When Bi2Te3 (R-3m) is measured, the C44 is 25 GPa (Brillouin scattering near the c axis). At the PET-OMat-S+D3(BJ) (machine-learned potential) level, bismuth(III) telluride in R-3m shows a stiffness matrix element C44 of 26.49 GPa and a ν_VRH of 0.312.
At the PET-OMat-S+D3(BJ) (machine-learned potential) level, GaAuGeSe4 in I-4 shows a stiffness matrix element C44 of 27.27 GPa.
At the PET-OMAD-S (machine-learned potential) level, Ca4Au2PbBi in R-3m shows a stiffness matrix element C44 of 19.92 GPa.
According to MACE-MPA-0 (machine-learned potential), PbSrSi2O6 in P4/mmm has a stiffness matrix element C44 of 198.9 GPa.
According to MACE-MPA-0 (machine-learned potential), AlVLa2O6 in P4/mmm has a stiffness matrix element C44 of 84.21 GPa.
As measured, AlAs (F-43m) has a Poisson's ratio of 0.27 and a longitudinal speed of sound of 5.7 km/s (approximate, derived from GaAs/AlAs superlattice line frequencies with elastic model, along growth axis, Raman folded acoustic phonons). As measured, AlAs (cubic, F-43m) has a Debye temperature of 417 K (300 K). As measured, AlAs (sphalerite, F-43m) has a microindentation hardness of 500 kgf/mm² (50 g load). According to PET-OMAD-S (machine-learned potential), wurtzite AlAs in P63mc has a stiffness matrix element C44 of 29.52 GPa, a ν_VRH of 0.285, an empirical Vickers hardness estimate of 5.333 GPa, a polycrystalline P-wave velocity of 5.636 km s⁻¹, a polycrystalline transverse sound velocity of 3.091 km s⁻¹ and an elastic-constant Debye temperature T_D of 361.4 K.
At the revTPSS level, NiBe in Pm-3m shows a stiffness matrix element C44 of 156.1 GPa, a ν_VRH of 0.274, a polycrystalline P-wave velocity of 7.191 km s⁻¹, a polycrystalline transverse sound velocity of 4.015 km s⁻¹ and an elastic-constant Debye temperature T_D of 649.5 K.
At the PET-OMAD-S (machine-learned potential) level, Al2NaKTe4 in I422 shows a stiffness matrix element C44 of 13.03 GPa, a ν_VRH of 0.237, a polycrystalline P-wave velocity of 3.020 km s⁻¹, a polycrystalline transverse sound velocity of 1.774 km s⁻¹ and an elastic-constant Debye temperature T_D of 189.2 K.